Calculations on CuAl5O8 (F-43m) with r²SCAN yield a density of 4.205 g/cm³, a mean distance to the nearest neighbour of 1.860 Å, a lattice constant a of 8.019 Å and a mean distance from Al to its 4 nearest neighbours of 1.877 Å. Calculations on CdHg3STe3 (Amm2) (+1.6% (001) biaxial strain) with PET-OMAD-S (machine-learned potential) yield an energy relative to the unstrained cell of 1.370 meV/atom and a mean in-plane stress, positive in tension of 0.422 GPa. With optB88-vdW, we obtain for 2H-WS2 (+6.75% shear deformation between [0001] and [1-100]) a lowest optical phonon at the zone centre (negative if imaginary) of 17.64 cm⁻¹. Calculations on orthorhombic RuB2 (-0.5% (100) biaxial strain) with HISS yield a lowest optical phonon at the zone centre (negative if imaginary) of 167.1 cm⁻¹. Calculations on Cu2CdSiS2Se2 (Fmm2) (at 1 GPa) with PBEsol yield a calculated band gap of 0.78 eV. With HISS, we obtain for Hf3S4Te2 (C2/m) (-2% (100) biaxial strain) a density of states within about 0.2 eV of the Fermi level of 0.059 states/eV per atom. With r²SCAN, we obtain for CuAlTe2 (R3m) (+1.5% uniaxial strain parallel to [1-100]) a density of states within about 0.2 eV of the Fermi level of 0.056 states/eV per atom, an energy relative to the unstrained cell of 1.245 meV/atom and a uniaxial stress, positive in tension of 0.970 GPa. With PBEsol+U, we obtain for rutile SnO2 (P42/mnm) a volume of 12.2 Å³ per atom. Measurements on it find a volume of 11.91 Å³/atom (diffraction). Calculations on BaSrW2O8 (I-4) with PBEsol yield a static dielectric constant of 9.5. With r2SCAN+D3(BJ)-ATM, we obtain for Li2SnF6 (P-31m) a lowest optical phonon at the zone centre (negative if imaginary) of 176.8 cm⁻¹, a mean electronic relative permittivity of 2.178, a long-wavelength refractive index (mean over directions) of 1.476 and a birefringence (extraordinary less ordinary index) of 0.002. Calculations on Ga5Al2As4Sb3 (R3m) (-1.5% biaxial strain in the (10-10) plane) with SevenNet-0 (machine-learned potential) yield an energy relative to the unstrained cell of 3.092 meV/atom and a mean in-plane stress, positive in tension of -1.279 GPa. With r²SCAN, we obtain for Be2Sn2P3As (C2) (+1.2% (001) biaxial strain) (remark: doubtful) a mean electronic relative permittivity of 10.28 and a long-wavelength refractive index (mean over directions) of 3.206. Calculations on Mo2SSeTe2 (R3m) (+2.4% (0001) biaxial strain, out-of-plane dimension fixed) with rVV10 yield a lowest optical phonon at the zone centre (negative if imaginary) of 22.96 cm⁻¹. With HSE06, we obtain for SrCaSnO4 (Pmc21) a bulk modulus of 122 GPa. With SG4, we obtain for Cd3ZnS4 (P-43m) (at 6 GPa) a volume of 21.5 Å³ per atom. With r²SCAN, we obtain for In2GaAlP4 (Cm) (-3.6% (100) biaxial strain) (remark: without LO-TO splitting) a highest zone-center phonon of 441 cm⁻¹. Calculations on In3P2As (Cm) with SCAN (remark: doubtful: it includes the strain energy of another functional's geometry) yield a formation energy of -0.32 eV per atom. With LDA, we obtain for SrZrCu2Zn2 (P-3m1) a density of states within about 0.2 eV of the Fermi level of 0.631 states/eV per atom. Calculations on Ba2CuO3 (Immm) with r²SCAN yield a volume of 17.0 Å³ per atom. With HSE06, we obtain for Nb3RuCN2 (Imm2) a formation energy of -0.65 eV per atom. With PBEsol, we obtain for inverse Heusler Mn2RuSn (F-43m) (remark: doubtful) a volume of 14.0 Å³ per atom. Calculations on HfZrSi (P4/nmm) (at the lattice parameters of HfTiSi) with HSE06 (remark: without LO-TO splitting) yield a highest zone-center phonon of 409 cm⁻¹. With PBEsol, we obtain for Lu2Hf2O5Se2 (I4/mmm) (at the lattice parameters of La2Hf2O5Se2) a static dielectric constant of 31.9. Calculations on Zr2MgIn (I4/mmm) with MACE-MPA-0 (machine-learned potential) (remark: without LO-TO splitting) yield a highest zone-center phonon of 246 cm⁻¹. With r²SCAN, we obtain for Ag3PO4 (P-3m1) (+1% uniaxial strain parallel to [11-20]) a volume of 13.8 Å³ per atom. Experimentally, unstrained Ag3PO4 (P-43n) has a volume of 13.68 Å³/atom (diffraction). Calculations on YAu (Cmcm) with LDA yield a density of states within about 0.2 eV of the Fermi level of 0.674 states/eV per atom and a mean Fermi velocity of 3.801 10⁵ m/s. With rVV10, we obtain for SnO (Pmn21) (+2% (001) biaxial strain, out-of-plane dimension fixed) (remark: without LO-TO splitting) a highest zone-center phonon of 468 cm⁻¹. With optB88-vdW, we obtain for NbRh2 (Cmmm) a formation energy of -0.51 eV per atom. With HSE06, we obtain for 2H-WTe2 (P63/mmc) a calculated band gap of 1.25 eV. Measurements on WTe2 (1T' monolayer, Pmn21) find a band gap of 0.06 eV (monolayer, film, doped, ARPES). Calculations on CaSnAs2O8 (C2/m) with PBEsol yield a volume of 13.6 Å³ per atom. Calculations on AuAlTe2 (R-3m) with PBEsol (remark: without LO-TO splitting) yield a highest zone-center phonon of 305 cm⁻¹. With MACE-MPA-0 (machine-learned potential), we obtain for CaMg2Zn3 (P4/mmm) a volume of 20.1 Å³ per atom.